First-principles data

ordered Hg0.75Zn0.25S0.5Se0.5 (#35)
functional: WC
remark: doubtful: it includes the strain energy of another functional's geometry
E_f: -0.30 eV per atom

Cr5Ti (#12)
functional: PET-OMat-S (machine-learned potential)
remark: without LO-TO splitting
highest phonon wavenumber at q = 0 (without LO–TO splitting): 346 cm^-1

Sc2ZrZn (P4/mmm)
functional: PBEsol
crystallographic density Dx: 5.033 g/cm^3
mean distance to the closest neighbouring atom: 2.946 Å
lattice constant a: 3.198 Å
c-axis lattice parameter: 7.951 Å
mean Zn-site bond distance (CN = 12): 2.985 Å

Zn3La3Si2Ge (#155)
functional: OFR2
calculated electronic band gap: 0.00 eV

antifluorite Rb2O (#225)
functional: HSE06
calculated electronic band gap: 2.69 eV

Mg2ZnO3 (P4/nmm)
functional: WC
remark: doubtful: it includes the strain energy of another functional's geometry
E_f: -2.43 eV per atom

Rb3At2IBr3Cl3 (#8)
functional: r2SCAN
V/N: 37.1 Å³ per atom

Ta2O5 (C2/m), -2% biaxial strain in the (100) plane
functional: HISS+SOC
calculated minimum direct energy gap: 5.698 eV
experimental value: unstrained Ta2O5 (Amm2): band gap = 4.0 eV (powder, diffuse reflectance)

CoVSi (#216), +0.8% isotropic strain within the (001) plane
functional: r2SCAN
min. optical phonon freq. at Γ (imag. as negative): 300.8 cm^-1
average lattice thermal conductivity at 300 K: 56.62 W/m·K
in-plane (⊥ c) lattice thermal conductivity at 300 K: 55.70 W/m·K
lattice thermal conductivity parallel to c (300 K): 58.45 W/m·K
mean κ_lat of the monoisotopic crystal at T = 300 K: 57.49 W/m·K

ZnRa2F6 (#164)
functional: r2SCAN+D3(BJ)-ATM
static dielectric constant: 11.9

BaCu2O3 (Cmmm)
functional: PBEsol
V/N: 14.6 Å³ per atom

RhV (#65)
functional: HISS
near-Fermi-level density of states (DOS, window half-width ≈ 0.2 eV): 0.172 states/eV per atom
mean magnitude of the group velocity on the Fermi surface: 4.053 10⁵ m/s

AuRu2Sc3 (#65)
functional: PBEsol
near-Fermi-level density of states (DOS, window half-width ≈ 0.2 eV): 0.304 states/eV per atom
arithmetic mean of the Voigt and Reuss shear moduli: 68.30 GPa
E_Hill: 177.6 GPa
polarization-averaged intraband plasma energy: 4.210 eV
direction-averaged ρλ: 18.56 10⁻¹⁶ Ω m²
Poisson's ratio (Hill): 0.300

AgRhTi (#15)
functional: vdW-DF-C09
near-Fermi-level density of states (DOS, window half-width ≈ 0.2 eV): 0.518 states/eV per atom

rock-salt GaN
functional: r2SCAN+D3(BJ)
calculated electronic band gap: 1.07 eV
experimental value: GaN (wurtzite, P63mc): band gap = 3.5 eV

ringwoodite (Mg2SiO4), [111] axis strained by +3%, remaining dimensions unchanged
functional: HSE06+BSE
refractive index at 589 nm including excitonic effects: 1.752
experimental value: unstrained Mg2SiO4 (forsterite): refractive index = 1.67 (at 589 nm, single value for birefringent crystal)